Within PBEsol, ordered Sn<sub>0.5</sub>Ge<sub>0.25</sub>Si<sub>0.25</sub> [I-42d] is found to have a cell volume per atom of 28 Å^3/atom.

Within SevenNet-0 (machine-learned potential), the barium titanium tin oxide BaTi<sub>2</sub>SnO<sub>6</sub> [P4/mmm] is found to have a cell volume per atom of 13 Å^3/atom.

Ag2CdSnSSe3 [Cm] was studied in HSE06, where its computed band gap E<sub>g</sub> equals 0.8 eV.

the Mg-Ti-Hg-Ga compound MgTiHgGa [Pmmm] was studied in LDA, where its cell volume per atom equals 17 Å^3/atom.

Within rVV10, BiSb<sub>3</sub>P<sub>4</sub>Te<sub>4</sub> [P1] is found to have a B<sub>0</sub> of 19 GPa.

the Fe-Co compound Fe<sub>3</sub>Co [P2/m] was studied in rev-vdW-DF2, where its ΔE<sub>f</sub> equals 0.0 eV atom⁻¹.

Ca<sub>2</sub>Li<sub>2</sub>STeF<sub>2</sub> [P4mm] was studied in vdW-DF3-opt1, where its arithmetic mean of the Voigt and Reuss shear moduli equals 30.74 GPa, its Hill Young's modulus E<sub>H</sub> equals 77.45 GPa, its elastic stiffness c11 equals 114.9 GPa, its elastic stiffness c12 equals 18.41 GPa and its elastic stiffness c13 equals 33.83 GPa.

Within BLYP+D3(BJ), the cesium gold carbide CsAuC<sub>2</sub> [P4<sub>2</sub>/mmc] is found to have a m<sub>e</sub>* of 0.34 m₀.

Within r²SCAN, CuAl<sub>3</sub>As<sub>2</sub>S<sub>2</sub> [P-4m2] (keeping the CuAl<sub>3</sub>As<sub>2</sub>Se<sub>2</sub> lattice) is found to have a B<sub>0</sub> of 56 GPa.

Ga2O3 [Pnma] was studied in HSE06+D3(BJ), where its computed band gap E<sub>g</sub> equals 3.3 eV. In experiments on Ga2O3 (C2/m), the band gap is 4.8 eV.

Within DD-r2SCANH, the sodium mercury gallium sulfide NaHg<sub>2</sub>GaS<sub>4</sub> [I-42m] (+2.25% (001) biaxial strain, out-of-plane dimension fixed) is found to have a computed band gap E<sub>g</sub> of 1.6 eV.

the cobalt zirconium silicide Co<sub>2</sub>ZrSi<sub>2</sub> [I4/mmm] (-2% axial strain in the [100] direction) was studied in PET-OMat-S (machine-learned potential), where its energy relative to the unstrained structure equals 3.680 meV per atom and its uniaxial stress (+ tensile, − compressive) equals -4.257 GPa.

Within LDA, α-PbO2-type MgH<sub>2</sub> is found to have a cell volume per atom of 9 Å^3/atom. In experiments on MgH2 (P42/mnm), the volume is 10.27 Å³/atom (diffraction).

half-Heusler MgCuSb [F-43m] (+1.5% equibiaxial strain in (001)) was studied in r²SCAN (remark: without LO-TO splitting), where its highest optical phonon frequency at Γ equals 220 cm-1.

Within PBEsol, rhombohedral ScCuO<sub>2</sub> (+3% equibiaxial strain in (11-20)) (remark: doubtful) is found to have a hole effective mass (harmonic mean over directions) of 0.952 m₀.

Within PBEsol+D3, CsLiGeF6 [P312] is found to have a ΔE<sub>f</sub> of -3.0 eV atom⁻¹.

Within HSE06, the barium zinc oxide Ba<sub>4</sub>ZnO<sub>5</sub> [I4] is found to have a computed band gap E<sub>g</sub> of 3.8 eV.

TlCaSbCl<sub>6</sub> [P312] was studied in r²SCAN, where its m<sub>e</sub>* equals 1.22 m₀.

Within HSE06, 6H hexagonal perovskite Ba<sub>3</sub>SrTa<sub>2</sub>O<sub>9</sub> (at 6 GPa) is found to have a computed min. direct gap of 5.807 eV.

Within SCAN, the V-Cd compound VCd<sub>3</sub> [Pm-3m] (-1.5% axial strain in the [110] direction) (remark: not the ground state) is found to have a net magnetic moment μ of 0.8 μ_B/atom.

Within HSE06, the strontium nitride SrN<sub>6</sub> [P2<sub>1</sub>/m] (+0.5% axial strain in the [100] direction) is found to have a photon energy at which the absorption coefficient reaches 10 μm⁻¹ of 5.624 eV, an optical reflectivity at a wavelength of 589 nm of 10.14 %, an index of refraction at 589 nm of 1.934, a k at 589 nm of 0.000, an index of refraction at 193 nm of 3.252 and a k at 193 nm of 1.503.

Within DSH, SiSeS [Pccm] is found to have a computed band gap E<sub>g</sub> of 3.9 eV.

AgSb<sub>2</sub>Br<sub>12</sub> [P-1] was studied in HSE06+D3(BJ), where its ΔE<sub>f</sub> equals -0.6 eV atom⁻¹.

Within MACE-MPA-0 (machine-learned potential), the Co-Pd-Ni compound Co<sub>2</sub>Pd<sub>6</sub>Ni [Fmmm] (-0.75% equibiaxial strain in (001)) is found to have a cell volume per atom of 14 Å^3/atom.

the hafnium oxide HfO<sub>2</sub> [Pnma] was studied in HSE06, where its computed min. direct gap equals 6.115 eV. Experimentally, HfO2 (phase not stated) has a smallest direct gap of 5.9 eV.

LaAsSb [P4/nmm] was studied in PBEsol, where its theoretical density equals 7.074 g/cm3, its average nearest-neighbor distance equals 3.013 Å, its lattice parameter a equals 4.339 Å, its c equals 8.369 Å and its average La-site bond length (9 nearest neighbors) equals 3.212 Å.

the Ba-Mg-Zn compound BaMgZn<sub>2</sub> [R3m] was studied in r2SCAN+SOC, where its DOS within ~0.2 eV of E<sub>F</sub> equals 0.696 states/eV per atom and its average Fermi velocity equals 4.121 10⁵ m/s.

Within r²SCAN, chalcopyrite MgSiAs<sub>2</sub> [I-42d] (+2.25% [100]/[001] shear strain) is found to have a median energy of optical excitations of 4.529 eV, an energy relative to the unstrained structure of 1.769 meV per atom and a shear component of the stress tensor of 1.078 GPa.

Rh2Cu7 [P-31m] was studied in SevenNet-l3i5 (machine-learned potential), where its ΔE<sub>f</sub> equals 0.1 eV atom⁻¹.

Within rVV10, C<sub>7</sub>H<sub>6</sub>IN<sub>3</sub>O<sub>4</sub>S<sub>2</sub> [P1] (remark: doubtful) is found to have a hole effective mass (harmonic mean over directions) of 3.977 m₀.

Within LAK, hexagonal WO<sub>3</sub> [P6/mmm] (remark: doubtful) is found to have a hole effective mass (harmonic mean over directions) of 1.818 m₀.

Within vdW-DF2, the titanium indium nitride Ti<sub>2</sub>InN [R3m] is found to have a DOS within ~0.2 eV of E<sub>F</sub> of 0.611 states/eV per atom and an average Fermi velocity of 2.474 10⁵ m/s.